Simulation summary

In the lab, unstrained Cu2ZnSnS4 (I-4) shows a = 5.434, c = 10.838 Å (single crystal, off-stoichiometric, Cu/(Zn+Sn)=0.99, Zn/Sn=0.90). In the lab, unstrained Cu2ZnSnS4 (tetragonal, I-4) shows a density of 4.49 g/cm³ (directly measured density). With r²SCAN, we obtain for Cu2ZnSnS4 (I-4) (-1.5% uniaxial strain along [001]) a length of lattice vector a of 5.445 angstrom, a c of 10.66 angstrom, a crystallographic density Dx of 4.617 g/cm^3, an avg. NN distance rNN of 2.320 angstrom, a distance from copper to the closest atom in its first coordination shell of 2.297 angstrom and a maximum first-shell bond length around copper of 2.300 angstrom.
With r²SCAN, we obtain for HfTi3Ga4Sb4 (I4mm, No. 107) a length of lattice vector a of 5.352 angstrom, a c of 16.57 angstrom, a crystallographic density Dx of 7.611 g/cm^3 and an avg. NN distance rNN of 2.761 angstrom.
With r²SCAN, we obtain for MgCdZn2O4 (I-4m2) (+2% biaxial strain in the (001) plane) a length of lattice vector a of 4.526 angstrom, a c of 8.514 angstrom, a crystallographic density Dx of 6.313 g/cm^3, an avg. NN distance rNN of 2.090 angstrom, a distance from cadmium to the closest atom in its first coordination shell of 2.263 angstrom and a maximum first-shell bond length around cadmium of 2.271 angstrom.
With r²SCAN, we obtain for TaMo5 (Cmmm, No. 65) (at 5 GPa) a length of lattice vector a of 4.457 angstrom, a unit cell dimension b of 9.462 angstrom, a c of 4.462 angstrom, a crystallographic density Dx of 11.66 g/cm^3, an avg. NN distance rNN of 2.719 angstrom and a distance from molybdenum to the closest atom in its first coordination shell of 2.705 angstrom.
Calculations on MgScNO (P4/mmm, No. 123) with r²SCAN yield a length of lattice vector a of 3.115 angstrom, a c of 4.370 angstrom, a crystallographic density Dx of 3.886 g/cm^3, an avg. NN distance rNN of 2.185 angstrom, a distance from oxygen to the closest atom in its first coordination shell of 2.185 angstrom and a maximum first-shell bond length around oxygen of 2.203 angstrom.
Calculations on HfZrTiS6 (P312, No. 149) with r2SCAN+D3(BJ) yield a length of lattice vector a of 6.190 angstrom, a c of 5.808 angstrom, a crystallographic density Dx of 4.394 g/cm^3, an avg. NN distance rNN of 2.467 angstrom and an average distance between S and its 3 nearest neighbours of 2.509 angstrom.
Calculations on HfZrCS (R3m, No. 160) with GGA-PBEsol yield a length of lattice vector a of 3.352 angstrom, a c of 18.18 angstrom, a crystallographic density Dx of 8.839 g/cm^3 and an avg. NN distance rNN of 2.367 angstrom.
With r²SCAN, we obtain for ScAl3N4 (Pm, No. 6) (+2% equibiaxial strain in (100)) a length of lattice vector a of 4.942 angstrom, a unit cell dimension b of 3.266 angstrom, a c of 5.724 angstrom, a crystallographic density Dx of 3.270 g/cm^3, an avg. NN distance rNN of 1.911 angstrom and a distance from nitrogen to the closest atom in its first coordination shell of 1.857 angstrom.
As measured, SeO2 (P42/mbc) has a = 8.35, c = 5.08 Å (selenolite, 299 K, X-ray diffraction) and a density of 4.161 g/cm³ (downeyite, X-ray). With r2SCAN+D3(BJ), we obtain for SeO2 (P42/mbc, No. 135) a length of lattice vector a of 8.329 angstrom, a c of 5.073 angstrom, a crystallographic density Dx of 4.188 g/cm^3, an avg. NN distance rNN of 1.687 angstrom, a distance from selenium to the closest atom in its first coordination shell of 1.629 angstrom and a maximum first-shell bond length around selenium of 1.804 angstrom.
Calculations on SrV2O6 (C2/m) with r²SCAN yield a length of lattice vector a of 9.293 angstrom, a unit cell dimension b of 3.635 angstrom, a c of 7.396 angstrom, a crystallographic density Dx of 4.024 g/cm^3, an avg. NN distance rNN of 1.802 angstrom and an angle between the a and c axes of the conventional cell of 109.4 deg.
Calculations on BaCaS2 (R-3m) with r²SCAN yield a length of lattice vector a of 4.275 angstrom, a c of 21.13 angstrom, a crystallographic density Dx of 3.599 g/cm^3, an avg. NN distance rNN of 2.980 angstrom and an average distance between S and its 6 nearest neighbours of 3.036 angstrom.
With r2SCAN+D3(BJ), we obtain for GaPGeS (P3m1) a length of lattice vector a of 3.613 angstrom, a c of 7.727 angstrom, a crystallographic density Dx of 3.905 g/cm^3, an avg. NN distance rNN of 2.332 angstrom and an average distance between Ga and its 4 nearest neighbours of 2.354 angstrom.
Calculations on HgBe3S2Se2 (Pmm2, No. 25) (+0.8% equibiaxial strain in (001)) with r²SCAN yield a length of lattice vector a of 3.676 angstrom, a unit cell dimension b of 3.710 angstrom, a c of 10.83 angstrom, a crystallographic density Dx of 5.058 g/cm^3, an avg. NN distance rNN of 2.228 angstrom and a distance from selenium to the closest atom in its first coordination shell of 2.230 angstrom.
With GGA-PBEsol, we obtain for NaTlSe3 (Cm, No. 8) a length of lattice vector a of 9.313 angstrom, a unit cell dimension b of 7.477 angstrom, a c of 3.968 angstrom, a crystallographic density Dx of 5.939 g/cm^3, an avg. NN distance rNN of 2.718 angstrom and an average nearest-neighbor distance for selenium atoms of 2.483 angstrom.
Calculations on In3Ga2AsSb4 (R3m) (-0.75% uniaxial strain along [0001]) with r²SCAN yield a length of lattice vector a of 4.463 angstrom, a c of 54.22 angstrom, a crystallographic density Dx of 5.570 g/cm^3, an avg. NN distance rNN of 2.664 angstrom, a distance from indium to the closest atom in its first coordination shell of 2.700 angstrom and a maximum first-shell bond length around indium of 2.835 angstrom.
Calculations on IrPt7 (Fm-3m, No. 225) with r²SCAN yield a length of lattice vector a of 7.856 angstrom, a crystallographic density Dx of 21.34 g/cm^3 and an avg. NN distance rNN of 2.778 angstrom.
In the lab, NbNi3 (Pmmn) shows a = 4.26, b = 5.116, c = 4.565 Å (diffraction, on the paper's own axes). With r²SCAN, we obtain for NbNi3 (Pmmn) (-2% uniaxial strain along [010]) a length of lattice vector a of 4.233 angstrom, a unit cell dimension b of 4.964 angstrom, a c of 4.544 angstrom, a crystallographic density Dx of 9.359 g/cm^3, an avg. NN distance rNN of 2.481 angstrom and a distance from nickel to the closest atom in its first coordination shell of 2.475 angstrom.
Calculations on Ge2Si3 (Imma, No. 74) with r²SCAN yield a length of lattice vector a of 3.909 angstrom, a unit cell dimension b of 3.911 angstrom, a c of 27.56 angstrom, a crystallographic density Dx of 3.618 g/cm^3 and an avg. NN distance rNN of 2.378 angstrom.
Calculations on FePTe (P21/c, No. 14) with HSE yield a length of lattice vector a of 5.994 angstrom, a unit cell dimension b of 5.934 angstrom, a c of 5.985 angstrom, a crystallographic density Dx of 7.302 g/cm^3, an avg. NN distance rNN of 2.315 angstrom and an angle between the a and c axes of the conventional cell of 113.6 deg.
Calculations on Ag2ZnSiS2Te2 (C2, No. 5) with HSE yield a length of lattice vector a of 13.69 angstrom, a unit cell dimension b of 5.699 angstrom, a c of 5.620 angstrom, a crystallographic density Dx of 5.179 g/cm^3, an avg. NN distance rNN of 2.381 angstrom and an angle between the a and c axes of the conventional cell of 113.2 deg.
Calculations on AuAlS2 (C2/c, No. 15) with r²SCAN yield a length of lattice vector a of 14.51 angstrom, a unit cell dimension b of 3.554 angstrom, a c of 6.157 angstrom, a crystallographic density Dx of 6.309 g/cm^3, an avg. NN distance rNN of 2.338 angstrom and an angle between the a and c axes of the conventional cell of 107.2 deg.
With HSE, we obtain for In2Al3As5 (I-4m2, No. 119) (at 2 GPa) a length of lattice vector a of 4.095 angstrom, a c of 29.00 angstrom, a crystallographic density Dx of 4.680 g/cm^3, an avg. NN distance rNN of 2.481 angstrom, a distance from arsenic to the closest atom in its first coordination shell of 2.450 angstrom and a maximum first-shell bond length around arsenic of 2.595 angstrom.
Experimentally, unstrained Pd2Ge (Fe2P type, P-62m) has a density of 10.69 g/cm³ (X-ray density). Experimentally, unstrained Pd2Ge (C22, P-62m) has a = 6.67 Å. With r²SCAN, we obtain for hexagonal Pd2Ge (P-62m, No. 189) (-3% equibiaxial strain in (0001)) a length of lattice vector a of 6.474 angstrom, a c of 3.690 angstrom, a crystallographic density Dx of 10.62 g/cm^3, an avg. NN distance rNN of 2.485 angstrom, a distance from palladium to the closest atom in its first coordination shell of 2.425 angstrom and a maximum first-shell bond length around palladium of 2.924 angstrom.
With GGA-PBEsol, we obtain for Si5C3Ge2 (I-4m2, No. 119) a length of lattice vector a of 3.331 angstrom, a c of 24.87 angstrom, a crystallographic density Dx of 3.871 g/cm^3 and an avg. NN distance rNN of 2.045 angstrom.